Computed values

When Cd4ZnS5 (R3m) is calculated with DFT (LDA), the hole mass (harmonic mean over directions) is 0.297 m_e. We ran DFT-r2SCAN on a neutral Pt vacancy defect in Ta2PtAl3 (R-3m, #166) (24-atom host supercell) and found that its density of states within about 0.4 eV of the Fermi level is 0.475 states/eV per atom. When the (001) surface of Ti4In2C (I41/amd) (6.4 Å film) is calculated with DFT (LDA), the work function is 4.08 eV. When In4Al3P6As (P1) is calculated with DFT-HSE06, the calculated widest gap near the Fermi level is 1.989 eV and the calculated gap between filled and empty levels is 1.989 eV. When P-site Ge (site 2 of 5) in In5AlP5Sb (P3m1, #156) (on 1 of 15 sublattice sites) is calculated with r2SCAN+D3(BJ), the substitution energy is 1.34 eV. We ran r2SCAN0 on Mg2ZnCdS4 (Cm, #8) and found that its calculated band gap is 4.42 eV. We ran PET-OMat-S (machine-learned potential) on a neutral Te interstitial in GeBi2Sb2Te7 (P-3m1) (36-atom cell, from the pure elements) (remark: doubtful: it includes the strain energy of another functional's geometry) and found that its formation energy is 1.70 eV. When the (11-20) surface of Ru2IrCo (P-6m2) (4.0 Å film) is calculated with SevenNet-l3i5 (machine-learned potential), the surface energy is 2.68 J/m2. When the RbBaHgBi (1 1 0) surface (F-43m, #216) (d_slab = 5.9 Å) is calculated with DFT-HSE06, the calculated band gap is 1.26 eV. When undoped Cd3PCl3 (phase not stated) is measured, the optical gap is 2.7 eV (UV-visible absorption). We ran HSE12+SOC on P-site As in Cd3PCl3 (Pm, #6) (on 1 of 4 sublattice sites) and found that its calculated widest gap near the Fermi level is 2.317 eV and its calculated gap between filled and empty levels is 2.317 eV. When GaSe (P63mc) is measured, the band gap is 3.0 eV (film, 2 layers, 77 K, scanning tunnelling spectroscopy). We ran HSE06+D3(BJ) on Se-site Te (site 3 of 4) in delta-gallium monoselenide (P63mc, #186) (on 1 of 24 sublattice sites) and found that its calculated widest gap near the Fermi level is 1.672 eV and its calculated gap between filled and empty levels is 1.672 eV. We ran DFT (LDA) on the V2CS (11-20) surface (R-3m, #166) (d_slab = 6.1 Å) and found that its density of states within about 0.2 eV of the Fermi level is 0.947 states/eV per atom, its spin polarisation near the Fermi level is -6.51 % and its largest spin moment on one atom is 0.628 μB. When the BeHgS2 (1 0 0) surface (Pna21, #33) (d_slab = 16.0 Å) is calculated with DFT-r2SCAN, the surface energy is 0.36 J/m2. We ran DFT-PBEsol on the Cu2NiO3 (1 0 0) surface (Pmmn, #59) (d_slab = 5.9 Å) (remark: not the ground state) and found that its net magnetic moment is 0.09 μB/atom. When a sheet of SrH2S2 (P-3m1) (2 layers) is calculated with r2SCAN+D4, the calculated smallest direct gap is 4.435 eV. When the (100) surface of W2IrRh (I4/mmm) (7.7 Å film) is calculated with r2SCAN+D3(BJ), the density of states within about 0.2 eV of the Fermi level is 0.901 states/eV per atom. We ran PBEsol+D3(BJ) on MgAg2I4 (I-42m) and found that its bulk modulus is 25 GPa. We ran DFT-r2SCAN on Mg-site Li (4-fold site) in magnesium boronitride (P4/mmm, #123) (on 1 of 24 sublattice sites) and found that its calculated gap between filled and empty levels is 0.000 eV. When CrPd4 (I4/m) is calculated with r2SCAN+SOC (remark: not the ground state), the density of states within about 0.2 eV of the Fermi level is 1.184 states/eV per atom, the largest spin moment on one atom is 3.504 μB and the largest orbital moment on one atom, in size is 0.030 μB. When the (110) surface of Rb2Co2NiS4 (Fmmm) (7.3 Å film) is calculated with DFT-HSE06, the electron affinity is 3.09 eV. When Nb-site As in β-niobium hemicarbide (on 1 of 18 sublattice sites) is calculated with MVS, the density of states within about 0.4 eV of the Fermi level is 0.424 states/eV per atom. Measurements on undoped CdP2 (phase not stated) find a band gap of 2.02 eV. We ran DFT (LDA) on Cd-site Au in orthorhombic cadmium diphosphide (on 1 of 8 sublattice sites) and found that its calculated widest gap near the Fermi level is 1.252 eV and its calculated gap between filled and empty levels is 0.000 eV. When Pt4PdNi5 (P4/mmm, #123) is calculated with DFT-r2SCAN, the volume is 13.1 Å³/atom. We ran B3PW91 on Al-site Ge (site 1 of 2) in ScAlN2 (P3m1, #156) (on 1 of 8 sublattice sites) (remark: doubtful) and found that its net spin moment of the cell is 0.500 μB and its largest spin moment on one atom is 0.073 μB.